First-principles data

formula	space group	method	static permittivity	lab value
Li3B3As2O9	P2_1/c, monoclinic	r2SCANh	10	-
AlHg2AgS4	I-42m, tetragonal	HSE	13	-
GaSiO3	I4_1/a, tetragonal	r2SCAN0	6	-
Zn2HfO4	P4122	r2SCAN0	14	-
Ruddlesden-Popper Ba2SnO4	I4/mmm	r2SCAN0	16	-
MoGaO4	I4_1md, tetragonal	r2SCAN+U, with HSE06's ε∞	27	-
GaScZnO4	P2/m, monoclinic	r²SCAN	18	-
Al2BP3O12	P63/m	r2SCANh	6	-
Ca2ZrO4	P4122	r2SCANh	12	-
argutite (GeO2)	-	HSE	13	static permittivity = 14.5 (single crystal, in the basal plane, infrared reflectance)
wurtzite BeO	-	HSEsol	7	static permittivity = 7.35 (293 K, dielectric measurement at 2 MHz)
CrInTeO6	P-31c, trigonal	r2SCAN, with HSE06's ε∞	11	-